rhombohedral CdInPSe (No. 160)
functional: PET-OMAD-S (machine-learned potential)
softest optical mode frequency at q = 0 (negative if unstable): 42.01 1/cm

cubic ScTiRuFe (No. 216)
functional: AM05
volume per atom: 14 Å^3/atom

defect chalcopyrite CdAl2Se4 (I-4)
functional: SOGGA
volume per atom: 25 Å^3/atom
experimental value: volume = 25.20 Å³/atom (diffraction)

monoclinic Al2S2Se (No. 9)
functional: DFT-HSE06
volume per atom: 23 Å^3/atom

cubic YPdCd4 (No. 216)
functional: PET-MAD-S 1.6 (machine-learned potential)
volume per atom: 21 Å^3/atom

cubic Sr2ScAuO6 (No. 225)
functional: vdW-DF3-opt1
softest optical mode frequency at q = 0 (negative if unstable): -156.6 1/cm

tetragonal Ti4NiZn (No. 123)
functional: r2SCAN+rVV10
volume per atom: 15 Å^3/atom

1T-TiSe2, +3.6% uniaxial strain along [11-20]
functional: vdW-DF3-opt2
volume per atom: 22 Å^3/atom
experimental value: unstrained TiSe2 (P-3m1): volume = 21.60 Å³/atom (diffraction)

monoclinic LaLuY2O6 (No. 6), -0.5% uniaxial strain along [100]
functional: PET-OMAD-S (machine-learned potential)
remark: doubtful: it relaxed to a cell whose proportions differ from the given one's by over 8%
energy relative to the unstrained structure: 0.124 meV/atom
σ_uniaxial (tensile > 0): -0.457 GPa

H4GeNCl3 (R3), at 0.5 GPa
functional: G0W0+BSE
refractive index n at 589 nm with electron-hole interaction: 1.925

rock-salt MgSe
functional: DFT (LDA)
remark: doubtful: it includes the strain energy of another functional's geometry
energy relative to wurtzite: -49.12 meV/atom

cubic Ni4N, -0.8% biaxial strain in the (001) plane
functional: optB86b-vdW+SOC
DOS within ~0.2 eV of EF: 1.593 states/eV per atom
largest single-site spin moment (m_max): 0.609 μB
maximum absolute site-resolved orbital moment m_orb: 0.090 μB